Simulation summary

Calculations on tetragonal AuSnSb2 (space group I-42d, tetragonal) with PET-MAD-S 1.6 (machine-learned potential) yield a bulk modulus of 53 GPa.
Calculations on monoclinic Hg4Se3S (space group Cm, monoclinic) with Stillinger-Weber (force field) yield a bulk modulus of 55 GPa.
Calculations on ScRu4Sn3 (space group I4/mmm) with GGA-PBEsol yield a bulk modulus of 196 GPa.
Calculations on tetragonal Ta5RhPt4 (space group P4/mmm, tetragonal) with GGA-PBEsol yield a bulk modulus of 269 GPa.
With PET-OMAD-S (machine-learned potential), we obtain for tetragonal Zr6C2N (space group P4_2/mnm, tetragonal) a bulk modulus of 157 GPa.
Measurements on NiSi (Pnma) find a bulk modulus of 165 GPa (powder, 300 K, synchrotron X-ray diffraction in a diamond anvil cell). Calculations on orthorhombic NiSi (space group Pnma, orthorhombic) with GGA-PBEsol yield a bulk modulus of 185 GPa.
Calculations on monoclinic Ca2CuF8 (space group C2/m, monoclinic) with GGA-PBEsol yield a bulk modulus of 68 GPa.
Calculations on trigonal Sr5Sb4O15 (space group P-3m1, trigonal) with MACE-MPA-0 (machine-learned potential) yield a bulk modulus of 103 GPa.
Calculations on monoclinic Ge4SSe3 (space group P2_1/m, monoclinic) with rVV10 yield a bulk modulus of 29 GPa.
With GGA-PBEsol, we obtain for NbMo5 (space group C2/m) a bulk modulus of 265 GPa.
With MACE-MPA-0 (machine-learned potential), we obtain for tetragonal Hf8B3C5 (space group I4/mmm, tetragonal) a bulk modulus of 226 GPa.
Calculations on Zr6CN5 (space group C2/m) with PET-OMAD-S (machine-learned potential) yield a bulk modulus of 234 GPa.
With MACE-MPA-0 (machine-learned potential), we obtain for monoclinic ZrSe2 (space group C2/m, monoclinic) a bulk modulus of 51 GPa.
Calculations on monoclinic K2LiBP2 (space group C2/m, monoclinic) with GGA-PBEsol yield a bulk modulus of 24 GPa.
Calculations on SiS2 (space group P21/c) with r2SCAN+D3(BJ) yield a bulk modulus of 19 GPa.
Calculations on trigonal SnNi2S3 (space group P-3m1, trigonal) with SevenNet-l3i5 (machine-learned potential) yield a bulk modulus of 57 GPa.
Calculations on tetragonal TaRu2In (space group P4/mmm, tetragonal) with PET-MAD-S 1.6 (machine-learned potential) yield a bulk modulus of 186 GPa.
Calculations on trigonal SrBeSbH (space group P3m1, trigonal) with GGA-PBEsol yield a bulk modulus of 53 GPa.
Calculations on NiAl2O4 spinel with GGA-PBEsol yield a bulk modulus of 205 GPa.
With PET-OMat-S+D3(BJ) (machine-learned potential), we obtain for monoclinic CdMgHg2S3Se (space group Pm, monoclinic) a bulk modulus of 55 GPa.
Calculations on tetragonal CsAuO (space group I4/mmm, tetragonal) with GGA-PBEsol yield a bulk modulus of 26 GPa.
With r²SCAN, we obtain for hexagonal Mn4NiAuN2 (space group P-6m2, hexagonal) (remark: doubtful) a bulk modulus of 129 GPa.
Calculations on orthorhombic Pt5In2 (space group Cccm, orthorhombic) with GGA-PBEsol yield a bulk modulus of 195 GPa.
Calculations on trigonal Mn2ZnO6 (space group P-31m, trigonal) with PET-OMat-S (machine-learned potential) yield a bulk modulus of 133 GPa.